* gamma-Si3N4 (space group Fd-3m): DFT-r2SCAN volume 8.2 A^3/atom [observed: Si3N4 (P63/m): volume = 10.40 Å³/atom (295 K, diffraction)]
* cubic antiperovskite CuNi3N: DFT-PBE ΔEf 0.01 eV atom⁻¹
* WPbBa2O6 (space group C2/m): DFT-HSE06 calculated minimum vertical gap between the valence and conduction bands 3.05 eV, density 7.86 g cm⁻³, energy relative to the most stable decomposition products 67 meV/atom
* KCs3SiS4 (space group P2_1), spin-unpolarized: DFT-PBE calculated minimum vertical gap between the valence and conduction bands 2.58 eV
* Bi5TiDy3 (space group P6_3/mcm), compare: mixture: PBEsol against the same mixture PBEsol decomposition energy ΔE_decomp (compound minus competing-phase mixture) 15 meV/atom
* K2Zr(BO3)2 (space group R-3m): DFT-r2SCAN ΔEf -2.85 eV atom⁻¹
* AgAuTe (space group Pc): r²SCAN+rVV10 density 9.76 g cm⁻³, E_coh 3.23 eV atom⁻¹
* ScCo2KO4 (space group P-3m1): r²SCAN+rVV10 magnetization M 0.00 μ_B/atom
* GaCoMn2 (space group P4/mmm): DFT-PBE density 7.70 g cm⁻³, energy relative to the most stable decomposition products 86 meV/atom, E_coh 3.92 eV atom⁻¹, total density of states (TDOS) at EF 0.37 per eV per atom
* WTiGeC (space group P6_3mc): DFT-r2SCAN volume 13.2 A^3/atom
* EuCO3 (space group R-3c): r²SCAN+U, with Eu²⁺ and U = 5 eV r2SCAN+U energy of the lowest unoccupied 4f state 12.7 eV, position of the highest occupied 4f level (r2SCAN+U) 2.2 eV
* K2Y3Mn2Te8 (space group P-3m1): DFT-PBE volume 36.1 A^3/atom
* ScZrSi2 (space group Amm2): derived from the RPA on formation and cohesion (on PBEsol's orbitals) RPA heat of formation per unit mass 1.738 kJ/g
* MgIn2S4 (space group Imma): DFT-PBE volume 22.8 A^3/atom [observed: MgIn2S4 (Fd-3m): volume = 21.80 Å³/atom (diffraction)]
* Fe3Ca2O8 (space group C2), temperature: 800: PET-OMat, by heating in classical dynamics onset temperature of the first change in average crystal symmetry in MD heating runs using a universal machine-learning potential 575 K
* Y2Te3 (space group C2/m): r²SCAN+rVV10 density 5.39 g cm⁻³, E_coh 4.87 eV atom⁻¹